Crystal  Space group  System  Functional  Remark  Calculated energy band gap [eV]  experiment
Li$_{4}$CuNBrCl  Imm2, No. 44  +1% biaxial strain in the (010) plane  DSH  -  3.86  -
TiTa$_{3}$  P4/mmm, No. 123  -  HSE06  -  0.00  -
ScSbCo$_{2}$O$_{6}$  R3, No. 146  -  PBEsol+DMFT  not the ground state  2.85  -
CO$_{2}$  Cc, No. 9  -  HSE06  -  9.44  -
Mg$_{2}$SeTe  P3m1, No. 156  -0.5% biaxial strain in the (0001) plane  B1WC  -  2.60  -
Ca$_{4}$CoCuAg$_{2}$N$_{2}$  I4/mmm, No. 139  -  BEEF-vdW  -  0.00  -
BaB$_{2}$PbO$_{6}$  R$\bar{3}$, No. 148  -  HISS  -  4.84  -
ScKSe$_{2}$  R3m, No. 160  -  HISS  -  2.97  -
GaAl$_{3}$SbAs$_{3}$  R3m, No. 160  -3.6% uniaxial strain along [1-100]  M08-HX  -  2.56  -
FeSeS  Pmn21  +2.25% shear strain between [010] and [001]  vdW-DF-C09  -  0.47  -
Nb$_{6}$CN$_{2}$  P312, No. 149  -  r2SCAN+SOC  -  0.00  -
RhPdO$_{2}$  R$\bar{3}$m, No. 166  -1% uniaxial strain along [11-20]  r2SCAN  -  0.00  unstrained RhPdO2 (R-3m): band gap 0 eV (metallic, no gap)
CaCdGe  P4/nmm, No. 129  -  HSE06  -  0.00  -
Zn$_{2}$Al  Fm$\bar{3}$m, No. 225  -  HSE06  -  0.00  -
Cd2SnO4  Pbam  +3.6% shear strain between [001] and [010]  LDA  -  0.53  -
AgAl2O3Br  Cm  on the lattice of AgAl2O3I  HSE06  -  2.19  -
cubic Hf$_{3}$N$_{4}$  -  -1.5% uniaxial strain along [110]  HISS  -  2.40  unstrained Hf3N4 (cubic Th3P4 type, I-43d): band gap 1.8 eV (nearly direct; spectroscopy combined with theory, soft X-ray spectroscopy)
InGaS2Se  Cmc21  -2.25% uniaxial strain along [010]  MVS  -  2.62  -
CdO  Fm$\bar{3}$m, No. 225  +1.2% biaxial strain in the (001) plane  HSE06  doubtful  0.83  unstrained CdO (rocksalt, Fm-3m): band gap 0.84 eV (300 K, indirect)
Cu$_{3}$AsSe$_{4}$  P$\bar{4}$3m, No. 215  -  rMS-RPBEl  -  0.00  Cu3AsSe4 (I-42m): band gap 0.88 eV (298 K)
Co$_{3}$Al  Fm$\bar{3}$m, No. 225  -  rev-vdW-DF2  -  0.00  -
HgZn$_{2}$Se$_{3}$  C2, No. 5  -  r2SCANh  -  1.55  -
wolframite-type GaTaO$_{4}$  P2/c, No. 13  -  HSE06  -  5.20  band gap 4.61 eV (powder, diffuse reflectance)
In$_{4}$P$_{3}$As  P3m1, No. 156  +1.6% uniaxial strain along [0001]  vdW-DF3-opt2  -  0.00  -
HfTi$_{5}$C$_{3}$  P31m, No. 157  -  PBEsol  -  0.00  -
ScSi2  P6/mmm  on the lattice of YSi2  HSE06  -  0.00  -
CaPtPb$_{2}$O$_{6}$  Cmmm, No. 65  +3% uniaxial strain along [100]  HSE06  -  0.00  -
TaWS$_{3}$Se  P3m1, No. 156  -  SCAN+rVV10  -  0.00  -
TaRuCoAl  P4mm, No. 99  -  r2SCAN  -  0.00  -
Y3NiIn2Al3  P-62m  -  HSE06  -  0.00  -
Cs$_{2}$RuBr$_{2}$Cl$_{4}$  I4/mmm, No. 139  -  LDA  -  0.00  -
Ga$_{5}$AlN$_{6}$  Cmmm, No. 65  -1% biaxial strain in the (001) plane  LDA  -  0.44  -